1. Li<sub>2</sub>NiVO<sub>4</sub> (space group Cm): r2SCAN maximum local moment m<sub>max</sub> 1.56 μ_B, spontaneous magnetization 0.00 T, energy of the lowest non-ferromagnetic order relative to the ferromagnetic state -73 meV per magnetic atom
2. LiNiCoF<sub>6</sub> (space group Cmmm): r2SCAN+U maximum local moment m<sub>max</sub> 3.12 μ_B, spontaneous magnetization 0.24 T, energy of the lowest non-ferromagnetic order relative to the ferromagnetic state -42 meV per magnetic atom
3. Mn<sub>2</sub>NiPd (space group I4/mmm): PBE maximum local moment m<sub>max</sub> 3.48 μ_B, spontaneous magnetization 0.00 T, absolute spin polarisation at the Fermi level 0.0 %, energy of the lowest non-ferromagnetic order relative to the ferromagnetic state -297 meV per magnetic atom
4. Cs3MnBr5 (space group I4/mcm): r2SCAN+U (remark: the magnetic order is undecided) maximum local moment m<sub>max</sub> 4.41 μ_B, spontaneous magnetization 0.16 T, energy of the lowest non-ferromagnetic order relative to the ferromagnetic state 0.0 meV per magnetic atom
5. RbCrSb (space group P4/nmm): r2SCAN+rVV10 maximum local moment m<sub>max</sub> 3.81 μ_B, spontaneous magnetization 0.49 T, absolute spin polarisation at the Fermi level 100 %, energy of the lowest non-ferromagnetic order relative to the ferromagnetic state 4.3 meV per magnetic atom
6. FrRbV<sub>2</sub>F<sub>6</sub> (space group Fm-3m): r2SCAN+U maximum local moment m<sub>max</sub> 2.32 μ_B, spontaneous magnetization 0.00 T, energy of the lowest non-ferromagnetic order relative to the ferromagnetic state -26 meV per magnetic atom
7. Ca<sub>2</sub>CuO<sub>2</sub>Br<sub>2</sub> (space group I4/mmm): r2SCAN maximum local moment m<sub>max</sub> 0.50 μ_B, spontaneous magnetization 0.00 T, energy of the lowest non-ferromagnetic order relative to the ferromagnetic state -88 meV per magnetic atom
8. GaCrReO6 (space group P42nm): r2SCAN+rVV10 maximum local moment m<sub>max</sub> 2.33 μ_B, spontaneous magnetization 0.00 T, energy of the lowest non-ferromagnetic order relative to the ferromagnetic state -9 meV per magnetic atom
9. BaFe(CN)3 (space group P63/m): r2SCAN+rVV10 (remark: the magnetic order is undecided) maximum local moment m<sub>max</sub> 1.07 μ_B, spontaneous magnetization 0.00 T, absolute spin polarisation at the Fermi level 0.0 %, energy of the lowest non-ferromagnetic order relative to the ferromagnetic state 0.0 meV per magnetic atom
10. Li<sub>4</sub>NpZrN<sub>4</sub> (space group P-3m1): r2SCAN maximum local moment m<sub>max</sub> 2.66 μ_B, spontaneous magnetization 0.32 T, energy of the lowest non-ferromagnetic order relative to the ferromagnetic state 0.0 meV per magnetic atom
11. Heusler Rh<sub>2</sub>MnGe: r2SCAN maximum local moment m<sub>max</sub> 3.87 μ_B, spontaneous magnetization 1.06 T, absolute spin polarisation at the Fermi level 83 %, energy of the lowest non-ferromagnetic order relative to the ferromagnetic state 20 meV per magnetic atom [experiment: saturation moment per atom 1.07 μB (L21, spontaneous magnetisation at 4.2 or 5 K)]
12. TiV<sub>2</sub>Cl<sub>6</sub> (space group C2/c): r2SCAN+rVV10 maximum local moment m<sub>max</sub> 2.38 μ_B, spontaneous magnetization 0.00 T, energy of the lowest non-ferromagnetic order relative to the ferromagnetic state -81 meV per magnetic atom
13. SrEuPt<sub>2</sub>P<sub>2</sub> (space group P-3m1): r2SCAN maximum local moment m<sub>max</sub> 6.65 μ_B, spontaneous magnetization 0.59 T, absolute spin polarisation at the Fermi level 64 %, energy of the lowest non-ferromagnetic order relative to the ferromagnetic state 1 meV per magnetic atom
14. Mn<sub>3</sub>SeS<sub>2</sub> (space group Cmcm): r2SCAN maximum local moment m<sub>max</sub> 4.27 μ_B, spontaneous magnetization 0.00 T, energy of the lowest non-ferromagnetic order relative to the ferromagnetic state -205 meV per magnetic atom
15. LiMg<sub>2</sub>NiO<sub>4</sub> (space group P4/mmm): r2SCAN+U maximum local moment m<sub>max</sub> 1.48 μ_B, spontaneous magnetization 0.28 T, absolute spin polarisation at the Fermi level 38 %, energy of the lowest non-ferromagnetic order relative to the ferromagnetic state 62 meV per magnetic atom
16. Lu<sub>2</sub>Co<sub>15</sub>Cu<sub>2</sub> (space group C2/m): r2SCAN maximum local moment m<sub>max</sub> 1.93 μ_B, spontaneous magnetization 1.24 T, absolute spin polarisation at the Fermi level 60 %, energy of the lowest non-ferromagnetic order relative to the ferromagnetic state 87 meV per magnetic atom
17. iron(II) oxide (space group I4/mmm): r2SCAN+U maximum local moment m<sub>max</sub> 3.37 μ_B, spontaneous magnetization 0.00 T, energy of the lowest non-ferromagnetic order relative to the ferromagnetic state -59.4 meV per magnetic atom [experiment: FeO (Fm-3m): ordered moment 4.03 μB (for Fe, for the composition Fe₀.₉₉O, at 8 K, by neutron diffraction, on a powder)]
18. Nb<sub>2</sub>V<sub>4</sub>O<sub>13</sub> (space group Cm): r2SCAN maximum local moment m<sub>max</sub> 1.00 μ_B, spontaneous magnetization 0.20 T, absolute spin polarisation at the Fermi level 100 %, energy of the lowest non-ferromagnetic order relative to the ferromagnetic state 0.0 meV per magnetic atom
19. PdRuO4 (space group Cmmm): r2SCAN maximum local moment m<sub>max</sub> 0.98 μ_B, spontaneous magnetization 0.00 T, absolute spin polarisation at the Fermi level 0.0 %, energy of the lowest non-ferromagnetic order relative to the ferromagnetic state -55 meV per magnetic atom
20. MgNiCrO<sub>4</sub> (space group Imma): r2SCAN maximum local moment m<sub>max</sub> 2.17 μ_B, spontaneous magnetization 0.66 T, absolute spin polarisation at the Fermi level 100 %, energy of the lowest non-ferromagnetic order relative to the ferromagnetic state 11.7 meV per magnetic atom
21. ReMn<sub>5</sub>H<sub>3</sub> (space group P31m): PBE maximum local moment m<sub>max</sub> 0.81 μ_B, spontaneous magnetization 0.02 T, absolute spin polarisation at the Fermi level 7 %
22. CsNi<sub>2</sub>Se<sub>2</sub> (space group Cmmm): r2SCAN maximum local moment m<sub>max</sub> 0.95 μ_B, spontaneous magnetization 0.00 T, absolute spin polarisation at the Fermi level 0.0 %, energy of the lowest non-ferromagnetic order relative to the ferromagnetic state -19 meV per magnetic atom
23. Eu3AsN (space group Pm-3m): r2SCAN maximum local moment m<sub>max</sub> 6.64 μ_B, spontaneous magnetization 2.06 T, absolute spin polarisation at the Fermi level 97 %, energy of the lowest non-ferromagnetic order relative to the ferromagnetic state 54 meV per magnetic atom
24. Gd<sub>2</sub>Ir<sub>5</sub>Be<sub>2</sub>Sn (space group P4/mbm): r2SCAN maximum local moment m<sub>max</sub> 7.02 μ_B, spontaneous magnetization 1.05 T, absolute spin polarisation at the Fermi level 11 %, energy of the lowest non-ferromagnetic order relative to the ferromagnetic state 8 meV per magnetic atom